Computed values

LiBa3Nb2O9 (P-3m1), neutral Li-on-Ba antisite (site 1 of 2), 45-atom cell by BEEF-vdW → density of states N(E) averaged over approximately EF ± 0.4 eV 0.705 states/eV per atom
rhombohedral W3Mo3Ru7 (R3m), neutral vacancy on the molybdenum sublattice (next to 2 Mo and 6 Ru), 52-atom host supercell by HSE06 → density of states N(E) averaged over approximately EF ± 0.4 eV 0.762 states/eV per atom
tetragonal YIrAl4Si2 (P4/mmm), substitutional nickel on the iridium site, 1 of 4 replaced by HSE06 (remark: doubtful: it includes the strain energy of another functional's geometry) → substitution energy 1.55 eV
TiVO3 (P1), Hf substituting for Ti (site 3 of 4), 1 in 8 by r2SCAN (remark: not the ground state) → substitution energy -0.47 eV
tetragonal Sc5Pt4Zn (P4/mmm), (1 0 1) slab, 13.0 Å thick film by HSE06 → calculated VBM–CBM gap 0.00 eV
trigonal Zr3SSe4Te (P3m1), substitutional iodine on the sulfur site, 1 of 4 replaced by rVV10 → density of states N(E) averaged over approximately EF ± 0.4 eV 0.278 states/eV per atom
Li14Mn2O9 (P-3) by N12 → net magnetic moment μ 0.40 μB per atom
tetragonal Ca2Au2Zn (P4/mbm), (1 0 0) slab, 11.0 Å thick film by sX-LDA → work function 3.01 eV
rhombohedral Ti2V2C3N (R-3m), (11-20) slab, 4.4 Å thick film by PBEsol → surface energy per unit area 3.58 J m⁻²
tetragonal KH4F5 (I41/a), substitutional selenium on the fluorine site (3-fold site), 1 of 20 replaced by SevenNet-l3i5 (machine-learned potential) → substitution energy 4.72 eV
rhombohedral Nb3MoS7Se (R3m), neutral vacancy on the sulfur sublattice (site 7 of 7), 36-atom host supercell by rVV10 → density of states N(E) averaged over approximately EF ± 0.4 eV 0.533 states/eV per atom
orthorhombic Zr5SnGe2 (Fmmm) by r²SCAN+SOC → density of states N(E) averaged over approximately EF ± 0.4 eV 0.903 states/eV per atom
hexagonal NiSe (P63/m), (0001) slab, 3.7 Å thick film by GAM (remark: doubtful: it includes the strain energy of another functional's geometry) → surface energy per unit area 0.19 J m⁻²
tetragonal Sr2Ca (I4/mmm), (1 1 0) slab, 14.5 Å thick film by BEEF-vdW → density of states N(E) averaged over approximately EF ± 0.2 eV 1.363 states/eV per atom
Na2SrO2 (P-3m1), (11-20) surface, 5.6 Å film by r2SCAN → surface energy per unit area 1.00 J m⁻²
monoclinic Y6PSb5 (C2/m) by r2SCAN → crystal density 5.653 g/cm^3, average distance from each atom to its closest neighbor 2.989 angstrom, lattice constant a 7.510 angstrom, unit cell dimension b 12.99 angstrom, unit-cell edge length c 7.497 angstrom, angle β between the conventional lattice vectors a and c 109.5 deg
hexagonal FrMnBr3 (P63/mmc) by Hartree-Fock (remark: not the ground state) → calculated VBM–CBM gap 11.74 eV
tetragonal RhNi3Al4 (P4/mmm), (1 1 0) slab, 6.1 Å thick film by PBEsol → calculated VBM–CBM gap 0.00 eV
monoclinic Si2CGe (Cm), neutral vacancy on the silicon sublattice (site 3 of 8), 48-atom supercell, referenced to the pure elements by PET-OMat-S (machine-learned potential) → defect formation enthalpy ΔHf -1.89 eV
trigonal Lu2O2Se (P-3m1), (11-20) slab, 5.6 Å thick film by PBEsol → surface energy per unit area 1.26 J m⁻²
orthorhombic SrCaCuGe2Si (Fmmm) by MS1 → density of states N(E) averaged over approximately EF ± 0.4 eV 0.212 states/eV per atom
orthorhombic GaAl2PSb2 (Imm2) by PBEsol → CBM effective mass 0.18 m0
orthorhombic GaBNP (Pmc21), substitutional germanium on the boron site, 1 of 8 replaced by PBEsol → calculated gap between the highest occupied and lowest unoccupied levels 0.000 eV
monoclinic Mn4CuO8 (C2/m), (1 0 0) slab, 7.6 Å thick film by PBEsol → E_vac − E_CBM 4.43 eV
tetragonal CaTi2Ir2 (I4/mmm), neutral iridium self-interstitial, 25-atom supercell, referenced to the pure elements by OFR2 (remark: doubtful: it includes the strain energy of another functional's geometry) → defect formation enthalpy ΔHf 0.73 eV
monoclinic CaP4 (P21/c), (0 1 0) slab, 10.3 Å thick film by HSE06 → surface energy per unit area 0.84 J m⁻²
α-NiMoO4 (C2/m), substitutional titanium on the molybdenum site (site 1 of 2), 1 of 4 replaced by HSE06 → calculated widest DOS gap near the Fermi level EF 1.905 eV, calculated gap between the highest occupied and lowest unoccupied levels 1.905 eV, total magnetization of the cell 6 μB, maximum local spin moment 1.726 μB; vs expt.: undoped NiMoO4 (C2/m): band gap = 2.2 eV
HfTi2N2 (Immm) by r2SCAN → E_f -1.68 eV atom⁻¹
rhombohedral In3AlP4 (R-3m) by MS-PBEl → calculated VBM–CBM gap 0.00 eV; vs expt.: In3AlP4 (alloy, P63mc): band gap = 2.05 eV (nanostructure, 300 K, cathodoluminescence)
monoclinic ZrTiI4 (Cm), 2D sheet, 3 monolayers by r²SCAN+D3(BJ) → average distance from each atom to its closest neighbor 2.857 angstrom, vertical height h between the lowest and highest atoms 18.99 angstrom, mean interlayer distance 7.376 angstrom
cubic Rb2KRhF6 (Fm-3m), substitutional silver on the potassium site, 1 of 4 replaced by HSE06 → lattice constant a 8.924 angstrom, mean dopant-site bond length (CN = 6) 2.468 angstrom, ΔV_atom/V_atom -1.573 %
tetragonal MgPd2Ga (P4/mmm), substitutional zinc on the gallium site, 1 of 8 replaced by r2SCAN → density of states N(E) averaged over approximately EF ± 0.4 eV 0.377 states/eV per atom